Calculated properties

Crystal & Space group & Case & Functional & Computed VBM–CBM gap [eV] & experimental value \\
\hline
AlBPSb & P3m1, #156 & - & RPBE & 0.74 & - \\
wurtzite GaN & P63mc & at 4 GPa & WC & 2.01 & GaN (wurtzite, P63mc) at ambient pressure: band gap 3.42 eV (300 K) \\
AlGa$_2$N$_3$ & P3m1, #156 & +1% (0001) biaxial strain & PBE0@PBE & 4.19 & AlGa2N3 (alloy, P63mc): band gap 4.09 eV (film, photoluminescence peak) \\
alpha-tin & - & ε_[110] = -1.6%, uniaxial & r²SCAN & 0.00 & unstrained Sn (α, Fd-3m): band gap 0.0 eV (0 K) \\
calcium cyanamide & R$\bar{3}$m, #166 & external pressure of 2 GPa & GGA-PBE & 3.66 & - \\
rocksalt potassium bromide & Fm$\bar{3}$m, #225 & - & PBE0 & 6.51 & band gap 7.4 eV (rock salt, mostly low-temperature values) \\
α-LiMgP & - & - & GW (G₀W₀@PBE) & 2.33 & band gap 2.3 eV (cubic MgAgAs type (C1b, half-Heusler), powder, 300 K, UV-Vis diffuse reflectance) \\
Mo$_2$Ti & I4/mmm, #139 & - & PBEsol+SOC & 0.00 & - \\
sodium zinc antimonide & P4/nmm, #129 & external pressure of 2 GPa & GGA-PBEsol & 0.00 & - \\
rutile-type silica & - & - & HSE06@PBE & 7.52 & optical gap 8.75 eV (single crystal, 290 K, optical absorption threshold) \\
AgAl$_3$ & Cmmm, #65 & - & LDA & 0.00 & - \\
rock-salt BaSe & Fm-3m & at 3 GPa & HSE06@PBE & 2.57 & BaSe (Fm-3m) at ambient pressure: band gap 3.7 eV \\